Crystal; Symmetry; Case; Theory; Remark; Result; experimental value
MgRh₂NiC; P4/mmm, tetragonal; (110) in-plane biaxial strain of -2.4%; OFR2; -; "density of states within about 0.2 eV of the Fermi level 0.267 states/eV per atom; energy relative to the unstrained cell 16.29 meV/atom; mean in-plane stress, positive in tension -8.928 GPa"; -
Sc₄Pt₃; R-3m, rhombohedral; -; r2SCAN+SOC; -; formation energy -1.21 eV per atom; -
W₂O₂ClF₅; C2/m, monoclinic; -; r2SCAN+rVV10; doubtful: two programs disagree under rVV10; lattice constant b 8.334 Å; -
Sr2ZnO3; Immm; -; BEEF-vdW; -; mean electron effective mass 0.39 electron masses; -
MgCdZn₂Te₄; R3m, rhombohedral; -; DFT (PBEsol); without LO-TO splitting; highest zone-center phonon frequency 275 cm⁻¹; -
KRbMg₃GeP₄; P2, monoclinic; +2.4% strain along the [001] axis, no transverse cell relaxation; DFT (LDA); -; "energy relative to the unstrained cell 1.542 meV/atom; uniaxial stress, positive in tension 0.819 GPa"; -
Sn2PbSi; P-6m2; -; SevenNet-l3i5 (machine-learned potential); doubtful: it relaxed to a cell whose proportions differ from the given one's by over 8%; formation energy 0.17 eV per atom; -
CuAlSiSe₄; I-4, tetragonal; -; DFT (r2SCAN); without LO-TO splitting; highest zone-center phonon frequency 417 cm⁻¹; -
L12 HfIr₃; -; -; r2SCAN+rVV10; -; volume 15.2 Å³ per atom; volume 15.13 Å³/atom (diffraction)
Rb₂HfBr₄I₂; C2/m, monoclinic; uniaxial [010] strain of -1.2%; DFT (r2SCAN); -; volume 37.9 Å³ per atom; -
Mn₈BC₃; P422, tetragonal; -; DFT (PBEsol); -; formation energy -0.10 eV per atom; -
SrCo₂GeP; I4mm, tetragonal; -; DFT (PBEsol); -; formation energy -0.69 eV per atom; -
h-BN; P63/mmc; +0.5% uniaxial strain along [11-20]; rev-vdW-DF2; without LO-TO splitting; highest zone-center phonon frequency 1333 cm⁻¹; unstrained BN (hexagonal, AA' stacking, P63/mmc): highest zone-centre phonon 1367 cm⁻¹ (infrared spectroscopy)
As₅P₃; P1, triclinic; -; vdW-DF2; -; mean electron effective mass 0.25 electron masses; -
SeO2; Pmc21; +2% uniaxial strain along [010]; r2SCAN+D3(BJ); -; "energy relative to the unstrained cell 0.571 meV/atom; uniaxial stress, positive in tension 0.642 GPa"; -
MgPb2Zn2Se5; I-4m2; -; DFT (r2SCAN); doubtful; hole mass (harmonic mean over directions) 0.790 m_e; -